Calculated properties

Crystal & Symmetry & Case & experiment & Method & Remark & Result \\
\hline
Eu₂Zn₇Al & No. 115 & - & - & PBEsol+SOC & - & maximum spin magnetic moment on a single atom 6.437 Bohr magnetons; max. abs. orbital moment on a single atom 0.470 Bohr magnetons \\
Ce2AsCl2I & P4mm & +3% uniaxial strain along [001] & - & PBEsol & - & maximum spin magnetic moment on a single atom 0.935 Bohr magnetons; energy relative to the unstrained structure 5.704 meV per atom; uniaxial stress (tension positive) 2.481 GPa; average DOS within approximately ±0.2 eV of the Fermi level 2.785 states/eV per atom; electron spin polarization in an energy window around EF 96.32 % \\
EuCuBi & No. 194 & - & - & PBEsol+SOC & - & maximum spin magnetic moment on a single atom 6.546 Bohr magnetons; max. abs. orbital moment on a single atom 0.287 Bohr magnetons \\
PuIn₂ & No. 65 & +2.25% biaxial strain parallel to (100) & - & HSE06 & not the ground state; doubtful: the result may have an error that comes from the set-up or the analysis & maximum spin magnetic moment on a single atom 5.039 Bohr magnetons \\
Ca₂NiN₂ & No. 139 & +1.2% shear deformation between [001] and [110] & - & mBJ & - & maximum spin magnetic moment on a single atom 1.213 Bohr magnetons \\
sodium hexafluoroiridate(IV) & No. 162 & at p = 7.5 GPa & - & HSE06 & - & maximum spin magnetic moment on a single atom 0.623 Bohr magnetons \\
HoSCl & No. 59 & at p = 8 GPa & - & r2SCANh & - & maximum spin magnetic moment on a single atom 3.929 Bohr magnetons \\
YCr₂AlO₆ & No. 146 & R3-type order, 50% pairs of dissimilar atoms & - & HSEsol & not the ground state & maximum spin magnetic moment on a single atom 2.628 Bohr magnetons \\
HgNiC₄N₄S₄ & No. 82 & - & - & vdW-DF-C09 & - & maximum spin magnetic moment on a single atom 1.467 Bohr magnetons \\
zircon gadolinium vanadate & - & -2.4% uniaxial deformation along [001], cell otherwise fixed & - & PBEsol & - & maximum spin magnetic moment on a single atom 6.781 Bohr magnetons; energy relative to the unstrained structure 8.464 meV per atom; uniaxial stress (tension positive) -8.122 GPa \\
Li₂SrCrO₄ & No. 121 & - & - & SCAN & - & maximum spin magnetic moment on a single atom 1.798 Bohr magnetons \\
oxygen & No. 92 & at p = 4 GPa & - & SCAN+rVV10 & - & maximum spin magnetic moment on a single atom 0.837 Bohr magnetons \\
CuV2O6 & P-1 & -0.8% biaxial strain in the (001) plane & unstrained CuV2O6 (triclinic, P-1): ordered moment 0.7 μB (for Cu, 0 K, powder neutron diffraction with NMR extrapolation) & rMS-RPBEl & - & maximum spin magnetic moment on a single atom 0.646 Bohr magnetons \\
Mn₂Ga₂S₅ & No. 164 & in the ferromagnetic phase & - & LAK & - & maximum spin magnetic moment on a single atom 4.461 Bohr magnetons \\
manganese(II) titanate & No. 62 & - & MnTiO3 (R-3): ordered moment 4.529 μB (for Mn, 5 K, neutron powder diffraction) & HSE06 & not the ground state & maximum spin magnetic moment on a single atom 4.571 Bohr magnetons \\
CdGd₃O & No. 166 & - & - & HISS & - & maximum spin magnetic moment on a single atom 7.085 Bohr magnetons \\
Ti₂NbVO₈ & No. 47 & - & - & HSE06 & - & maximum spin magnetic moment on a single atom 1.506 Bohr magnetons \\
Cs3OsS4 & I4/mmm & - & - & HSE06 & - & maximum spin magnetic moment on a single atom 0.805 Bohr magnetons \\
ScAgCu₂F₈ & No. 82 & +3.6% biaxial strain parallel to (001) & - & LDA & doubtful & maximum spin magnetic moment on a single atom 0.705 Bohr magnetons \\
BaFeSeO6 & C2 & spins up-down-up-down & - & PBE0 & - & maximum spin magnetic moment on a single atom 1.891 Bohr magnetons; energy relative to the FM-initialized state 5.192 meV per Fe atom \\
BaMnCO3F2 & P63/m & spins alternating (0001) planes & - & LDA+U & - & maximum spin magnetic moment on a single atom 4.502 Bohr magnetons \\
NiAlAsSe & R3m & on the lattice of ZnAlAsSe & - & HSE06 & - & maximum spin magnetic moment on a single atom 1.250 Bohr magnetons \\
SrReF₆ & No. 166 & using the BaReF₆ cell parameters & - & HSE06 & - & maximum spin magnetic moment on a single atom 1.814 Bohr magnetons \\
Gd₂CN₂O₂ & No. 164 & +1.6% biaxial strain parallel to (0001) & - & HSE06 & - & maximum spin magnetic moment on a single atom 6.846 Bohr magnetons \\